Formula	Symmetry	Case	Functional	Remark	Theoretical bandgap energy [eV]	measured
Cs2PdH4	I4/mmm, no. 139	-	HSE06	-	3.66	-
BaBi2O6	P-31m	-	HSE06	-	2.95	optical gap 1.93 eV (diffuse reflectance)
PdAu2Sn2Sb2	C2/m, no. 12	(110) face, 11.8 Å thick film	HISS+SOC	-	0.00	-
Y2ScH3I6	Cm, no. 8	-	HSE06+D3(BJ)	-	3.18	-
Rb3RhCl5F	Cm, no. 8	-	LDA	-	1.65	-
Al4Se3S3	Cm	-	DD-r²SCANH	-	3.72	-
beryllium sulfide (BeS)	P42/mnm, no. 136	-	MVS	-	3.97	BeS (F-43m): band gap 5.5 eV
ordered PbS0.5Te0.5	C2/m, no. 12	(001) face, 7.2 Å thick film	r²SCAN	-	0.24	-
SrCuAsF	P4/nmm, no. 129	-	HSE06	-	0.00	-
Fe2Co3Pt4	C2/m, no. 12	(001) face, 7.5 Å thick film	EV93	-	0.00	-
Ta5Pt	Cmmm, no. 65	(010) face, 6.7 Å thick film	HSE06	-	0.00	-
TaWN2	Pc	-	r²SCAN+SOC	-	0.00	-
Co3Ni	I4/mmm	(100) surface, 7.0 Å film	HSE06	-	0.00	-
ordered Cd0.2Hg0.2Mg0.3Zn0.3Se	Pm, no. 6	-	r²SCAN50	-	3.70	-
Mg2Pb3S3Se2	R-3m, no. 166	(11-20) face, 6.0 Å thick film	EV93	-	0.54	-
Y3Pt	Pnma, no. 62	(100) face, 7.0 Å thick film	r²SCAN	-	0.00	-
SrP2	P21/c, no. 14	-	r²SCAN	-	1.05	band gap 1.3 eV (UV-vis spectroscopy)
ZrTi3N2	Amm2	(010) surface, 10.4 Å film	LDA	-	0.00	-
PtV2Se6	C2/m, no. 12	isolated sheet, thickness of 2 layers	PBEsol+DMFT	-	0.00	-
MoRh4	I4/m, no. 87	(110) face, 4.3 Å thick film	rev-vdW-DF2	-	0.00	-
manganese aluminum (MnAl)	Pmma, no. 51	(100) face, 21.3 Å thick film	r²SCAN	-	0.00	-
Co4Ni3	P63/m, no. 176	(0001) face, 5.9 Å thick film	HSEsol	-	0.00	-
WSnS4	Cm	sheet, 1 layer	rVV10	-	0.00	-
Cu3SbS4	Fmm2, no. 42	-	HSE06	doubtful	0.49	Cu3SbS4 (famatinite, I-42m): band gap 0.74 eV (298 K)
Ac4Ag4O4SeS3	I4mm, no. 107	-	PBEsol	-	1.10	-
LaCu3Ni2	P6/mmm	-	PBEsol	-	0.00	band gap 0 eV (Haucke compound, a metal, no gap)
Mg3VRh4	R-3m, no. 166	-	PBEsol	-	0.00	-
PtCu2	-	(001)-oriented film, ca. 11 Å thick, outermost copper exchanged for nickel	HSE06	-	0.00	-
Ba2Sr7	P-3m1	-	HSE06	-	0.00	-
RbNaLiAsCl6	R3, no. 146	-	TPSSh	-	4.47	-
Li2TaO3	C2/m, no. 12	(010) face, 8.8 Å thick film	LDA	-	1.00	-
Zr2TiPtS8	P2/m	-	r²SCAN+rVV10	-	0.61	-